{"formula": "barium aluminate", "sg": "No. 182", "case": "[1-100] axis strained uniaxially by -1.5%", "xc": "LDA", "calculated minimum direct energy gap [eV]": 4.053, "measured": "BaAl2O4 (P63): optical gap = 6.5 eV (roughly, at 10 K, by ultraviolet excitation spectroscopy, on a powder)"}
{"formula": "CdZn3SeTe3", "sg": "No. 160", "case": "at a pressure of 8 GPa", "xc": "r2SCAN", "calculated minimum direct energy gap [eV]": 1.759}
{"formula": "BaAuBSe3", "sg": "No. 12", "case": "at a pressure of 6 GPa", "xc": "DD-RSH-CAM", "calculated minimum direct energy gap [eV]": 1.400}
{"formula": "Al5PBi2Sb2", "sg": "No. 160", "xc": "r2SCAN", "calculated minimum direct energy gap [eV]": 0.181}
{"formula": "Na2Ga2O2SSe", "sg": "No. 6", "case": "-2% biaxial strain parallel to (001)", "xc": "GW (G0W0 from PBE)", "calculated minimum direct energy gap [eV]": 4.067}
{"formula": "MgCd2STe2", "sg": "No. 156", "xc": "LDA", "calculated minimum direct energy gap [eV]": 0.628}
{"formula": "ZrTiSe4Br4", "sg": "No. 5", "xc": "r2SCANh", "calculated minimum direct energy gap [eV]": 1.753}
{"formula": "ordered Sn0.25Si0.75", "sg": "No. 44", "case": "[001] axis strained uniaxially by +0.8%", "xc": "M08-HX", "calculated minimum direct energy gap [eV]": 2.853}
{"formula": "MgZnPt2O6", "sg": "R3", "xc": "r2SCANh", "calculated minimum direct energy gap [eV]": 2.230}
{"formula": "Sc2S2Te", "sg": "Immm", "case": "+4.5% biaxial strain in the (100) plane", "xc": "GW (G0W0 from HSE06)", "calculated minimum direct energy gap [eV]": 2.712}
{"formula": "Sr2Ag2PAs", "sg": "No. 187", "xc": "HSE12+SOC", "calculated minimum direct energy gap [eV]": 0.771}
{"formula": "Cd3ZnSe4", "sg": "I-42m", "xc": "HSE06", "calculated minimum direct energy gap [eV]": 1.625}